Calculated properties

At the r2SCAN+rVV10 level, CdGeP$_2$S$_6$ (space group Pc) shows a ρ$_{calc}$ of 3.46 g/cm^3, an energy relative to competing phases of 65 meV/atom and a cohesive energy of the solid of 3.46 eV per atom.
At the isotropic Eliashberg theory in PBEsol level, Be$_2$CuPd (space group Fm-3m) shows a superconducting transition temperature from isotropic Eliashberg theory of 0.9 K.
According to linear response in PBEsol, Bi$_4$ScLu$_3$ (space group Pm-3m) has an electron-phonon interaction constant λ of 0.12.
At the the Bethe-Salpeter equation (on r2SCAN's bands) level, NaRbF$_2$ (space group P4/nmm) shows a Bethe-Salpeter binding energy E$_b$ of the first singlet exciton of 1.689 eV, a splitting between the lowest singlet and the lowest bright exciton of 0.000 meV, a first bright exciton's total oscillator strength of 3.78 per nm³, an oscillator strength f of the lowest-energy bright exciton, maximized over light polarization of 5.7 per nm³ and an exciton singlet–triplet splitting of 212.9 meV.
According to r2SCAN+rVV10, magnesium fluoride (MgF$_2$) (space group C2/m) has a magnetic moment per atom of 0.00 μB/atom.
According to DFT (r2SCAN), AlLaH$_6$ (space group R-3m) has a ρ$_{calc}$ of 3.68 g/cm^3 and an energy relative to competing phases of -52 meV/atom.
At the PBEsol, for the best-conducting or the mean polarisation level, Mg$_{30}$Ba$_5$P$_7$ (space group P4/mmm) (wavelength: 532, thickness: 10) shows a lowest plasmon energy (best-conducting or mean polarization) of 11.13 eV.
According to r2SCAN+rVV10, titanium disulfide (TiS$_2$) (space group R-3m) has a volume per atom of 21.2 Å³ per atom. As measured, TiS2 (C2/m) has a volume of 39.12 Å³/atom (diffraction).
According to r2SCAN+rVV10, ReRhAs$_2$Te$_2$ (space group P-1) has a ρ$_{calc}$ of 9.52 g/cm^3 and a cohesive energy of the solid of 4.52 eV per atom.
According to DFT (r2SCAN), NaGeAs (space group P6$_3$mc) has a dielectric factor 1/ε$_∞$ − 1/ε_0 in the Fröhlich cooling rate of 0.0296.
At the HSE06, of the electrons alone, at long wavelengths level, ZnSrF$_4$ (space group I4$_1$/a) shows a linear birefringence of 0.006 and a refractive index n of 1.457. Experiment gives it a refractive index of 1.455 (at 589 nm).
According to r2SCAN+rVV10, CuTe$_2$I (space group P2$_1$/c) has a m*$_{DOS}$,e of 1.48 mₑ, a lightest principal electron mass of 0.72 mₑ, a m*$_e$ along the heaviest axis of 3.53 mₑ, an energy of the next band above the CBM at the same k-point, relative to the CBM of 0.55 eV, a hole DOS mass of 5.31 mₑ and a minimum eigenvalue of the hole effective-mass tensor of 1.09 mₑ.
According to PET-MAD scaled to r2SCAN, in a cluster expansion on structures that the potential relaxed and DFT didn't, SnLaLiSi (space group Cmcm) (pair: Si Sn) has an order–disorder T$_c$ (MLIP cluster expansion, rescaled to DFT) of 1498 K, an antisite fraction at 1000 K (MLIP cluster expansion scaled to DFT) of 8.3 % and a chemical ordering energy from a cluster expansion fitted to a machine-learning potential and rescaled to DFT of 43 meV/atom.
At the DFT (r2SCAN) level, Pb$_6$SnC$_7$O$_{21}$ (space group P6$_3$) shows a magnetic moment per atom of 0.00 μB/atom.
According to r2SCAN+rVV10, bismuth chloride (BiCl$_3$) (space group Immm) has a calculated smallest direct gap of 2.54 eV.
According to DFT (r2SCAN), RuTh$_3$ (space group C2/m) has a ρ$_{calc}$ of 11.81 g/cm^3, an energy relative to competing phases of 61 meV/atom, a cohesive energy of the solid of 6.32 eV per atom and a DOS at the Fermi level of 1.06 per eV per atom.
According to DFT (r2SCAN), MoMgN$_2$ (space group P6$_3$/mmc) has a ρ$_{calc}$ of 6.38 g/cm^3, an energy relative to competing phases of -217 meV/atom and a cohesive energy of the solid of 5.30 eV per atom.
At the DFT (r2SCAN) level, In$_2$NiBa (space group Cmcm) shows a magnetic moment per atom of 0.00 μB/atom.
At the HSE06+D3 level, PSI (space group P2$_1$/c) shows a calculated smallest direct gap of 2.84 eV, a ρ$_{calc}$ of 3.92 g/cm^3 and an energy relative to competing phases of -1 meV/atom.
At the hybrid DFT (HSE06) level, Au$_2$Cs$_2$P$_2$S$_6$ (space group C2/m) shows a calculated smallest direct gap of 2.71 eV.
According to r2SCAN, averaged at 300 K, NaRbP$_3$ (space group Fmmm) has a mean hole effective mass m$_h$* of 0.618 mₑ.
According to r2SCAN+rVV10, BiCsO$_2$ (space group C2/c) has a formation energy of -1.51 eV per atom.
According to r2SCAN+rVV10, Cs$_2$NH$_2$F (space group Cm) has a magnetic moment per atom of 0.00 μB/atom.
At the DFT-PBEsol level, ThSr$_2$S$_3$ (space group P-3m1) shows a magnetic moment per atom of 0.00 μB/atom.